Simulation summary

| formula | symmetry | case | theory | volume per atom [Å^3/atom] | observed |
|---|---|---|---|---|---|
| Hf2Ir3Ni3 | Pmmm | +0.75% biaxial strain in the (010) plane | GGA-PBEsol | 14.0 | - |
| BaFe$_{4}$O$_{7}$Y | I$\bar{4}$ | - | GGA-PBEsol | 13.4 | - |
| TiNbNi2Zn2 | P-3m1 | - | GGA-PBEsol | 13.2 | - |
| In3AlN3As | P3m1 | - | GGA-PBEsol | 16.7 | - |
| BaCu2S2 | I4/mmm | -1.5% uniaxial strain along [110] | GGA-PBEsol | 18.4 | unstrained BaCu2S2 (Pnma): volume = 19.67 Å³/atom (diffraction) |
| AlCo$_{3}$Nb$_{2}$ | Cmmm | - | MACE-MPA-0 (machine-learned potential) | 13.6 | - |
| Eu2H3I | P-3m1 | - | SevenNet-l3i5 (machine-learned potential) | 18.8 | - |
| CoFeSi | P3m1 | (11$\bar{2}$0) biaxial strain, ε = -1% | GGA-PBEsol | 10.4 | - |
| Co$_{4}$Ga$_{2}$MgNb | P4/mmm | - | MACE-MPA-0 (machine-learned potential) | 12.9 | - |
| CoRu2Sb | Fm-3m | +1% biaxial strain in the (111) plane | rVV10 | 15.3 | - |
| Cu$_{4}$SSb$_{4}$Se$_{3}$Te$_{4}$ | Pm | - | MACE-MPA-0+D3(BJ) (machine-learned potential) | 24.5 | - |
| CdMg$_{4}$O$_{6}$Zn | C2 | uniaxial strain ε = +2% along [010] | GGA-PBEsol | 10.2 | - |
| CuS$_{2}$Sc$_{5}$Se$_{6}$ | R3m | - | r2SCAN meta-GGA | 23.5 | - |
| AuNi$_{2}$Ti | P4/mmm | - | mBEEF | 13.1 | - |
| CuIn$_{2}$Pd$_{3}$ | P3m1 | - | GGA-PBEsol | 16.4 | - |
| Ga$_{4}$S$_{3}$Se | Cmmm | - | r2SCAN meta-GGA | 18.4 | - |